Computed values

r2SCAN+rVV10 predicts that rhombohedral LaFeO3 (+2.4% biaxial strain in the (0001) plane) has a magnetic moment of 0.99 μ_B/atom. In the lab, unstrained LaFeO3 (orthorhombic perovskite, Pnma) shows a saturation moment per atom of 0.0088 μB (single crystal, in a saturating field, weak ferromagnetic moment of canted antiferromagnet, bulk). PBEsol gives FeAsSiO (P4mm) (remark: not the ground state) a magnetic moment of 0.00 μ_B/atom. r2SCAN+D3(BJ) gives TaMoS3Te (P3m1) (+2% biaxial strain in the (0001) plane, other dimensions held) (remark: doubtful: two programs disagree under rVV10) a magnetic moment of 0.13 μ_B/atom. AM05 predicts that Co3CuAl2 (P4mm) (+3% biaxial strain in the (001) plane) has a magnetic moment of 0.41 μ_B/atom. LDA (VWN) gives Nb2CoIr3 (R-3m) a magnetic moment of 0.00 μ_B/atom. vdW-DF-cx gives Na2NiO2 (R-3m) a magnetic moment of 0.28 μ_B/atom. r2SCAN gives HfV2C (Cmmm) (on the lattice of HfTi2C) a magnetic moment of 0.19 μ_B/atom. optB88-vdW predicts that WFe2Ni (P4/mmm) (at 7.5 GPa) has a magnetic moment of 0.42 μ_B/atom. AM05 gives VFeF6 (R-3) a magnetic moment of 0.38 μ_B/atom. PBEsol predicts that ZnCrF6 (R-3) (-2.4% uniaxial strain along [0001]) has a magnetic moment of 0.25 μ_B/atom. LDA predicts that Sr2CoZnO2Se2 (P3m1) (remark: not the ground state) has a magnetic moment of 0.36 μ_B/atom. rev-vdW-DF2 gives ZrNbMn2 (P4/mmm) a magnetic moment of 0.09 μ_B/atom. LDA+SOC gives AuMnS2 (R-3m) a magnetic moment of 0.50 μ_B/atom. r2SCAN predicts that FeCoNi (I4mm) has a magnetic moment of 1.82 μ_B/atom. In the lab, Fe0.333Co0.333Ni0.333 (alloy, Fm-3m) shows a saturation moment per atom of 1.702 μB (5 K, SQUID magnetometry). r2SCAN gives Heusler Co2MnGa (+1.5% uniaxial strain along [111]) a magnetic moment of 1.11 μ_B/atom. As measured, unstrained Co2MnGa (L21 full Heusler, Fm-3m) has a saturation moment per atom of 1 μB (single crystal, SQUID magnetometry). optB88-vdW+U predicts that Gd2CN2O2 (P-3m1) has a magnetic moment of 2.00 μ_B/atom. AM05 gives Ni8Sn (I4/mmm) a magnetic moment of 0.27 μ_B/atom. LDA (VWN) predicts that MnTe (Cmc21) (+2.4% uniaxial strain along [100]) has a magnetic moment of 0.00 μ_B/atom. HSE06 gives ZrFe4Au (F-43m) (-1.5% biaxial strain in the (001) plane) a magnetic moment of 1.68 μ_B/atom. HSE06 gives Fe3CuNi2Ge2 (Fmmm) a magnetic moment of 1.17 μ_B/atom. r2SCAN gives CdCuO2 (I-42d) a magnetic moment of 0.25 μ_B/atom. PBEsol predicts that MnGaGe (P4/nmm) (+2.25% shear strain between [110] and [001]) has a magnetic moment of 0.57 μ_B/atom. Experiment gives unstrained MnGaGe (P4/nmm) a saturation moment per atom of 0.5533 μB (4.2 K, saturation magnetization). PBEsol predicts that BeMn3Se4 (R3m) (on the lattice of BeZn3Se4) has a magnetic moment of 1.72 μ_B/atom. PBEsol predicts that MnNi4Ga3 (R-3m) has a magnetic moment of 0.51 μ_B/atom.